(010)-oriented LaPt2GeSi surface (Pmm2), 6.5 Å thick film by PBEsol → average nearest-neighbour interatomic distance 2.574 Å, separation of the film's two opposite outermost atomic planes 4.720 Å, minimum interatomic distance 2.400 Å
(100)-oriented FeAlF5 surface (Immm), 7.2 Å thick film by RPBE → total magnetic moment per atom 0.57 μ_B/atom
NaCoO2 (Pmmn) by PBEsol → calculated E_gap 0.00 eV
LaAgOS (P4/nmm), (100) surface, 16.4 Å film by HSE06+D3(BJ)-ATM → calculated smallest direct gap 2.040 eV
Al2Cu (P-3m1), +2% biaxial epitaxial strain on (0001), i.e. {111} referred to the cubic parent cell by PBEsol → a-axis lattice constant 2.889 Å, c-axis length 6.100 Å
Ti2TaMo3 (Cmmm) by PET-OMAD-S (machine-learned potential) → bulk elastic modulus 184 GPa
Na3VO4 (I-42m), Sn substituting for V, 1 in 4 by PBE → substitution energy E_sub 6.88 eV
In3GaTe2Se2 (Cm) by LDA (remark: without LO-TO splitting) → top zone-centre optical mode 250 cm-1
ZrO2 (zirconium oxide) (P42/nmc), (100) surface plane, 3.6 Å thick film by PBE0@PBE → calculated smallest direct gap 6.254 eV; vs lab value: ZrO2 (tetragonal, P42/nmc): smallest direct gap = 5.87 eV (film, nanostructure, 5 nm layers in Al2O3 nanolaminate, Al2O3 absorption subtracted, optical transmission and reflection)
Sc2O3 (R-3c), (10-11) surface, 8.9 Å film by WC (remark: doubtful: it includes the strain energy of another functional's geometry) → γ_surf 1.89 J/m²
ZnSiSb2 (P3m1) by LDA → mean density of states in a window of roughly ±0.4 eV centred on EF 0.284 states/eV per atom
Ca2Pt3O8 (R-3m), neutral copper in an interstitial position (Cu_i), 26-atom supercell, elemental reference states by PBEsol (remark: doubtful: it includes the strain energy of another functional's geometry) → formation enthalpy 1.70 eV
corundum-type indium sesquioxide by CHGNet 0.3.0 (machine-learned potential) → volume per atom 13.3 Å3/atom; vs lab value: volume = 12.61 Å³/atom (diffraction)
Ga2TaNbO8 (I-42d) by PBEsol → density 6.155 g/cm3, average nearest-neighbour interatomic distance 1.964 Å, a-axis lattice constant 5.397 Å, c-axis length 20.05 Å, average distance between Nb and its 6 nearest neighbours 1.972 Å, average distance between Ta and its 6 nearest neighbours 1.973 Å
IrTe2 (iridium ditelluride) (C2/m), (001) surface plane, 9.0 Å thick film by PBE → average nearest-neighbour interatomic distance 2.604 Å, separation of the film's two opposite outermost atomic planes 7.834 Å, minimum interatomic distance 2.529 Å
GaP (gallium monophosphide) (R-3m), germanium-for-gallium substitution (GeGa), 1/26 substitution by LDA → calculated maximum gap around the Fermi energy 0.676 eV, calculated HOMO-LUMO gap 0.000 eV; vs lab value: undoped GaP (cubic, F-43m): band gap = 2.26 eV (300 K)
HfTiGe2O8 (P-1) by r2SCAN0 → calculated E_gap 4.58 eV
Nb5Te4 (I4/m), neutral niobium interstitial (Nb_i), supercell of 27 atoms by PBEsol → mean density of states in a window of roughly ±0.4 eV centred on EF 0.663 states/eV per atom
Rb2MnS2 (Ibam) by r2SCAN (remark: not the ground state) → a-axis lattice constant 7.083 Å, b-axis length 13.24 Å, c-axis length 6.393 Å; vs lab value: a = 7.119, b = 13.14, c = 6.295 Å (diffraction, on the paper's own axes)
(0001)-oriented 4H-metallic silver surface (P63/mmc), 4.8 Å thick film by EAM (force field) → γ_surf 0.61 J/m²; vs lab value: Ag (Fm-3m): mean surface energy = 1.14 J/m² (crystal-vapor)
Ca3In2As4 (Pnnm) by PBE → calculated smallest direct gap 0.245 eV
(11-20)-oriented Na2PdC2 surface (P-3m1), 6.7 Å thick film by r2SCAN → γ_surf 0.51 J/m²
CdCuF4 (I4/mcm) by r2SCAN (remark: doubtful: it includes the strain energy of another functional's geometry) → formation energy -2.17 eV atom⁻¹
HfTiO4 (hafnium titanate) (Pmn21), (100) surface plane, 7.8 Å thick film by PBEsol → ionization potential (IP) 7.40 eV
Mg3CdO4 (Pm-3m) by PBE → formation energy -2.23 eV atom⁻¹
RuIr5 (C2/m) by PET-MAD-S 1.6 (machine-learned potential) → formation energy -0.01 eV atom⁻¹
Pd3Zn (P63/mmc) by PET-MAD-S 1.6 (machine-learned potential) → volume per atom 14.5 Å3/atom
NaNCO (R3m) by LDA → calculated maximum gap around the Fermi energy 4.281 eV, calculated HOMO-LUMO gap 4.281 eV
alpha-quartz-type gallium(III) arsenate (P3121) by LDA → volume per atom 13.0 Å3/atom; vs lab value: volume = 13.63 Å³/atom (293 K, diffraction)
Bi4Sb2Te9 (C2/m) by PET-MAD-S 1.6+D3(BJ) (machine-learned potential) → formation energy -0.25 eV atom⁻¹
AgHF2 (silver hydrogen difluoride) (R-3m), (10-10) surface plane, 6.7 Å thick film by r2SCAN → ionization potential (IP) 6.48 eV
zinc-blende ScN (F-43m), (110) surface, 8.6 Å film by PBE → ionization potential (IP) 3.54 eV